According to DFT-PBEsol, Nb6BiSb [Pm-3, #200] has a longitudinal speed of sound in a polycrystal of 5.345 km/s, a transverse speed of sound in a polycrystal of 2.824 km/s and an elastic Debye temperature of 356.5 K.

According to BLYP, Li9Bi2Sb [Immm, #71] has a longitudinal speed of sound in a polycrystal of 3.478 km/s, a transverse speed of sound in a polycrystal of 2.082 km/s and an elastic Debye temperature of 256.6 K.

According to PET-OMAD-S (machine-learned potential), Al7InP3As2Sb3 [Pm, #6] has a longitudinal speed of sound in a polycrystal of 5.216 km/s, a transverse speed of sound in a polycrystal of 2.866 km/s and an elastic Debye temperature of 326.9 K.

According to PBE+D3(BJ), K2AlInTe4 [I-42m, #121] has a longitudinal speed of sound in a polycrystal of 2.980 km/s, a transverse speed of sound in a polycrystal of 1.758 km/s and an elastic Debye temperature of 181.9 K.

According to DFT-PBE, LaSnPb2 [P4/mmm, #123] has a longitudinal speed of sound in a polycrystal of 2.898 km/s, a transverse speed of sound in a polycrystal of 1.522 km/s and an elastic Debye temperature of 163.2 K.

According to DFT-PBEsol, MnFeCo2 [P4mm, #99] (remark: doubtful) has a longitudinal speed of sound in a polycrystal of 6.096 km/s, a transverse speed of sound in a polycrystal of 3.745 km/s and an elastic Debye temperature of 566.6 K.

According to rigid-ion Morse (force field), pyrite-type SnO2 [Pa-3, #205] has a longitudinal speed of sound in a polycrystal of 7.319 km/s, a transverse speed of sound in a polycrystal of 4.148 km/s and an elastic Debye temperature of 615.4 K. Experimentally, SnO2 (P42/mnm) has a transverse speed of sound of 3.81 km/s. Experimentally, SnO2 (rutile, P42/mnm) has a longitudinal speed of sound of 7.02 km/s and a Debye temperature of 563 K.

At the GFN1-xTB (tight binding) level, In2GaAl3P6 [Cm, #8] shows a longitudinal speed of sound in a polycrystal of 5.776 km/s, a transverse speed of sound in a polycrystal of 3.106 km/s and an elastic Debye temperature of 362.8 K.

At the GFN1-xTB (tight binding) level, zinc-blende GaN [F-43m, #216] shows a longitudinal speed of sound in a polycrystal of 5.620 km/s, a transverse speed of sound in a polycrystal of 3.179 km/s and an elastic Debye temperature of 448.8 K. Experimentally, GaN (P63mc) has a transverse speed of sound of 4.444 km/s (single crystal, average of measured single-crystal elastic constants) and a Debye temperature of 608 K. Experimentally, GaN (wurtzite, P63mc) has a longitudinal speed of sound of 8 km/s.

At the MACE-MPA-0 (machine-learned potential) level, SnGeSi10 [Pm, #6] shows a longitudinal speed of sound in a polycrystal of 6.779 km/s, a transverse speed of sound in a polycrystal of 3.778 km/s and an elastic Debye temperature of 448.6 K.

At the DFT-PBE level, zinc-blende InSb [F-43m] (remark: doubtful) shows a longitudinal speed of sound in a polycrystal of 3.200 km/s, a transverse speed of sound in a polycrystal of 1.599 km/s and an elastic Debye temperature of 160.9 K. In experiments on it, the longitudinal speed of sound is 3.4 km/s, the transverse speed of sound is 1.91 km/s (293 K) and the Debye temperature is 200 K (zincblende, 0 K).

According to rSCAN, Si has a longitudinal speed of sound in a polycrystal of 9.046 km/s, a transverse speed of sound in a polycrystal of 5.480 km/s and an elastic Debye temperature of 663.5 K. In the lab, it shows a longitudinal speed of sound of 8490 m/s (typical value), a transverse speed of sound of 5.34 km/s and a Debye temperature of 647 K (calorimetric, low-temperature limit, T to 0 K).

According to DFT-PBE, Ga3Al3AsP2Sb3 [P31m, #157] has a longitudinal speed of sound in a polycrystal of 4.960 km/s, a transverse speed of sound in a polycrystal of 2.865 km/s and an elastic Debye temperature of 321.4 K.

According to SevenNet-l3i5 (machine-learned potential), PtPdSi [I-4m2] (remark: doubtful) has a longitudinal speed of sound in a polycrystal of 4.678 km/s, a transverse speed of sound in a polycrystal of 1.774 km/s and an elastic Debye temperature of 239.3 K.

At the DFT-r2SCAN level, Lu2AlGaO6 [R3, #146] shows a longitudinal speed of sound in a polycrystal of 5.782 km/s, a transverse speed of sound in a polycrystal of 3.249 km/s and an elastic Debye temperature of 490.0 K.

At the vdW-DF-C09 level, InN [F-43m] (remark: doubtful) shows a longitudinal speed of sound in a polycrystal of 5.253 km/s, a transverse speed of sound in a polycrystal of 2.625 km/s and an elastic Debye temperature of 348.3 K. In experiments on InN (P63mc), the Debye temperature is 660 K (calorimetric, fit over narrow temperature range, heat capacity Debye fit).